Simulation summary

Compound, Symmetry, Case, Functional, Remark, Result, experiment
K3YF6, P21/c, -, vdW-DF-cx, -, calculated least direct gap 6.93 eV, -
LuN, Fm-3m, -, r2SCAN meta-GGA, -, energy of formation -2.1 eV per atom, formation enthalpy -72.2 kcal/mol (NaCl type)
gadolinium orthoferrite (GdFeO3), -, -, r2SCAN meta-GGA, -, bulk modulus 190 GPa, "bulk modulus 182 GPa (GdFeO3-type perovskite, isothermal, from high-pressure compression)"
zero-dimensional perovskite Cs4PbBr6, -, -, revPBE, -, calculated band gap 4.0 eV, "optical gap 3.6 eV (powder, 295 K, diffuse reflectance)"
Cs2MgGe3Se8, "P2_12_12_1, #19", lattice parameters and atomic positions from r2SCAN+rVV10, G₀W₀@r2SCAN, -, calculated band gap 3.1 eV, band gap 2.04 eV (orthorhombic)
V4O7, P-1, -, r2SCAN meta-GGA, -, volume 10 Å³ per atom, volume 9.82 Å³/atom (diffraction)
alpha-BiTaO4, -, -, B3LYP, -, calculated least direct gap 4.81 eV, "BiTaO4 (P-1): band gap 2.77 eV (powder, UV-visible diffuse reflectance)"
B2 TiNi, -, -, rVV10, -, spin moment of Ti 0.00 μB; spin moment of Ni 0.00 μB, -
rock-salt TbN, -, -, r2SCANh, 4f levels left out, calculated least direct gap 1.17 eV, -
MoBr3, "Pmmn, #59", -, GGA-PBE, -, energy of formation -0.6 eV per atom, "MoBr3 (phase not stated): formation enthalpy -283.7 kJ/mol (298.15 K, equilibrium measurements)"
PbFCl-type SrClF, -, -, DFT-LDA, -, isotropic shear modulus 30.8 GPa; isotropic Young's modulus 79.5 GPa; isotropic Poisson's ratio 0.293; elastic constant C11 106 GPa; elastic constant C12 35.8 GPa; elastic constant C13 50.0 GPa, "C11 93.8 GPa (ultrasonic and Brillouin scattering), C12 29.6 GPa (ultrasonic and Brillouin scattering)"
full-Heusler Ru2TiSi, -, -, "MACE-MPA-0 (a learned potential that was trained on PBE), at its own relaxed structure and not DFT's", -, energy of formation -0.9 eV per atom, -